GGA-PBEsol gives a neutral Ag vacancy (next to 6 Ag, 6 Ca and 2 Sr) in SrCa5Ag6 in P2/m (24-atom cell) a mean density of states in a window of roughly ±0.4 eV centred on E_F of 0.689 states/eV per atom.
HSE06 hybrid DFT predicts that CsBiSTe in #160 has a cell parameter a of 4.385 Å, a c of 25.56 Å, a density of 5.870 g/cc, an avg. NN distance r_NN of 3.099 Å and a Te–neighbour distance averaged over the 3 closest atoms of 3.107 Å.
HISS+SOC gives an atomically thin sheet of Tl2ZrBr6 in #148 (layer number N = 1) a computed band-gap energy of 4.00 eV.
r2SCAN meta-GGA gives Hf5Mn4Ru in #123 a magnetic moment of 0.96 Bohr magnetons per atom.
PET-OMat-S+D3(BJ) (machine-learned potential) gives Al3B2As5 in #44 an atomic volume of 18.8 Å3/atom.
GGA-PBEsol gives TiRhSi in #62 a ΔH_f of -1.03 eV per atom.
GGA-PBEsol predicts that NiSnBi in #166 has an elastic stiffness c33 of 63.01 GPa, an elastic stiffness c44 of 14.77 GPa, a VRH Poisson's ratio of 0.353, a polycrystalline longitudinal sound velocity of 3.052 km/s, a S-wave velocity of the polycrystalline material of 1.456 km/s and an elastic Debye temperature θ_D of 172.9 K.
r2SCAN+D3(BJ) predicts that the (010) surface of ordered Mg0.2Zn0.8O in #71 (8.5 Å thick film) has a conduction band minimum below the vacuum level of 3.29 eV. As measured, Mg0.2Zn0.8O (P63mc) has an electron affinity of 3.7 eV (film, UPS and UV-vis Tauc gap).